GdTiO3 (space group Pnma) by r2SCAN+U => formation energy -3.55 eV/atom
BaPd2S4 (space group P21/m) by r2SCAN+rVV10 => formation energy -1.02 eV/atom
ZnCdMg₂O₄ (space group I4̄2m) by B3LYP => formation energy -2.17 eV/atom
WNa₃N₃ (space group Cc) by HSE06+D3 => formation energy -0.50 eV/atom; vs measured: formation enthalpy -358.7 kJ/mol (high-temperature calorimetry)
Sr2AsBr (space group R-3m) by r2SCAN+rVV10 => formation energy -1.85 eV/atom
Pb4Sb3 (space group R-3m) by rev-vdW-DF2 => formation energy 0.03 eV/atom
IrSbSe4 (space group C2/m) by r2SCAN+rVV10 => formation energy -0.36 eV/atom
B2 RuYb by r2SCAN meta-GGA => formation energy -0.04 eV/atom